DFT results

Compound	Symmetry	System	Theory	Result	observed
ZrPt2NiSi4	Pm	-2.4% uniaxial strain along [001]	PBE	volume 15.7 Å³/atom	-
Ta2Nb3MoC6	P3m1	-	PET-OMAD-S (machine-learned potential)	formation energy -0.53 eV/atom	-
orthorhombic dicalcium silicide	Pnma	-	WC	volume 26.8 Å³/atom	-
CsCl-type YRh	-	-	PBEsol	bulk modulus 122 GPa	-
SrLuGaO4	I4mm	-	PBE	density 7.448 g/cm³; mean distance to the nearest neighbour 2.062 Å; lattice constant a 3.818 Å; lattice constant c 12.12 Å; mean distance from the Lu site to its 9 nearest neighbours 2.535 Å	-
FeCoNi	I4mm	+1% biaxial strain in the (100) plane	LDA	magnetic moment 1.58 μB/atom	unstrained Fe0.333Co0.333Ni0.333 (alloy, Fm-3m): saturation moment per atom 1.702 μB (5 K, SQUID magnetometry)
ZrNbMn	Imma	-1.6% uniaxial strain along [001]	PBE	lattice constant a 5.330 Å; lattice constant b 5.558 Å; lattice constant c 6.979 Å; density 7.680 g/cm³; mean distance to the nearest neighbour 2.687 Å; shortest distance from Nb to its first shell of neighbours 2.598 Å	-
BaSrNbZrO6	Pmmm	on the lattice of BaSrNbTiO6	LAK	calculated band gap 0.00 eV	-